Simulation summary

Ti3InO (space group Cmcm), no spin by r2SCAN meta-GGA => V/N 15 A^3/atom
wurtsalt ZnZrN2 (space group P3m1) by DD-r²SCANH with spin-orbit coupling => energy by which the lowest direct gap exceeds the band gap with the DD-r2SCANH functional 0.70 eV
CaY$_{2}$BeO$_{5}$ (space group Pna2$_{1}$), (001) surface by r2SCAN meta-GGA (remark: may be polar) => surface formation energy 1.6 J/m²
PrCuGa$_{3}$ (space group I4mm) by r²SCAN+rVV10 => bulk modulus B 94 GPa
chalcopyrite AgInS2 (space group I-42d) by an optimally tuned hybrid (PBE-based, with a spin-orbit correction) => min. direct gap minus E$_{g}$ (optimally tuned hybrid DFT) 0.00 eV
Rb$_{2}$MnAs$_{2}$ (space group Ibam) by r2SCAN meta-GGA => heat of formation -0.5 eV per atom
trimagnesium diantimonide (space group P$\bar{3}$m1), neutral missing Mg atom, under magnesium-rich conditions by r²SCAN+rVV10 => energy of formation 1.5 eV
Zr$_{6}$O$_{11}$ (space group Pmm2), F in an interstitial position by the study of a defect (r²SCAN, against HSE06's band edges) => defect formation energy (DFE) with E$_{F}$ at the center of the band gap, under defect-favoring growth conditions -1.04 eV, ΔE$_{f}$ of the interstitial (E$_{F}$ at mid-gap, μ of the pure element) -6.00 eV
TiAuAl$_{2}$ (space group P4/mmm) by r2SCAN meta-GGA => shear modulus 50 GPa, Young's modulus 134 GPa
MgCdGe$_{2}$As$_{4}$ (space group I$\bar{4}$) by the study of doping limits (r²SCAN+rVV10, against HSE06's band edges) => n-type Fermi-level limit below E$_{C}$ -0.11 eV, Fermi-level limit for hole doping, measured upward from the top of the valence band 0.06 eV
NaYZn$_{17}$ (space group R3m) by r2SCAN meta-GGA => bulk modulus B 83 GPa
Pt7InSi2 (space group I4/mmm), (001) surface by RPBE (remark: on the Pt side of (001), with the saddle 0.37 eV below the gas) => RPBE energy barrier for dissociative chemisorption of H$_{2}$S(g) 0.00 eV
AgO (space group P21/c) by r2SCAN meta-GGA => heat of formation -0.2 eV per atom [measured: formation enthalpy -3 kcal/mol (298 K)]
Ba$_{24}$Sr$_{7}$ZnO$_{32}$ (space group R3m) by r²SCAN0 => heat of formation -2.7 eV per atom
Cs$_{6}$CaTe$_{4}$ (space group P6$_{3}$mc) by r²SCAN+rVV10 => magnetic moment per atom 0.0 μB/atom
CsCu$_{3}$O$_{2}$ (space group P$\bar{3}$m1) by r²SCAN+rVV10 => bulk modulus B 24 GPa
Gd3ONSe2 (space group C2/m) by r2SCAN meta-GGA => heat of formation -2.5 eV per atom
MoPt3Si4 (space group Pnma), dilute As solute by r2SCAN meta-GGA => As solution enthalpy 0.40 eV, arsenic solution energy E$_{sol}$ at saturation 0.83 eV, lattice volume change per dissolved arsenic atom 2.8 Å^3
MgPbP$_{2}$ (space group I$\bar{4}$2d) by r2SCAN meta-GGA => r2SCAN high-frequency relative permittivity 10.97
Sr$_{3}$In$_{2}$O$_{6}$ (space group I4/mmm) by HSE06 hybrid DFT => calculated minimum vertical gap between the valence and conduction bands 3.15 eV, calculated band gap including spin-orbit coupling 2.23 eV
MgNi$_{3}$P$_{2}$ (space group C2/m) by r2SCAN meta-GGA => bulk modulus B 159 GPa
CuGaOS (space group P4/nmm) by r2SCAN meta-GGA => calculated energy band gap 0.0 eV
MgHg2Cd2Te5 (space group I-4m2), interstitial Li by r²SCAN+rVV10 => ΔV on adding one Li atom 21.8 Å^3, net cell magnetic moment change ΔM for one added Li atom 0.00 Bohr magnetons
NdLu$_{2}$Ni$_{9}$ (space group R$\bar{3}$m) by r2SCAN meta-GGA => bulk modulus B 150 GPa
calcium ferrite-type NaRh$_{2}$O$_{4}$ by DFT (PBEsol) => V/N 10 A^3/atom [measured: volume 10.51 Å³/atom (diffraction)]
SrNb$_{2}$O$_{4}$ (space group Pbcm), (010) surface by the study of adsorption in HSE06 (starting from r²SCAN's structures) (remark: at this coverage) => hybrid-DFT (HSE06) adsorption energy for *H 0.32 eV
Ca$_{2}$Pt$_{9}$Ge$_{3}$ (space group C2/c) by r2SCAN meta-GGA => heat of formation -0.7 eV per atom
SrPd$_{2}$Zn$_{3}$ (space group P6/mmm), (11$\bar{2}$1) surface by r2SCAN meta-GGA => r2SCAN-calculated energy of nondissociative adsorption of H$_{2}$S -0.56 eV
TiVI$_{6}$ (space group P$\bar{3}$1m), (10$\bar{1}$0) surface by r2SCAN meta-GGA => ionisation energy 5.7 eV
Fe3AlSi2 (space group P-3m1) by r2SCAN meta-GGA => shear modulus 158 GPa, Young's modulus 391 GPa
Sr$_{3}$InO (space group Pm$\bar{3}$m), (210) surface by r2SCAN meta-GGA => surface formation energy 0.7 J/m²
Ni$_{4}$TiGeO$_{8}$ (space group F$\bar{4}$3m), element: O by r2SCAN meta-GGA => surface V_O formation energy 2.47 eV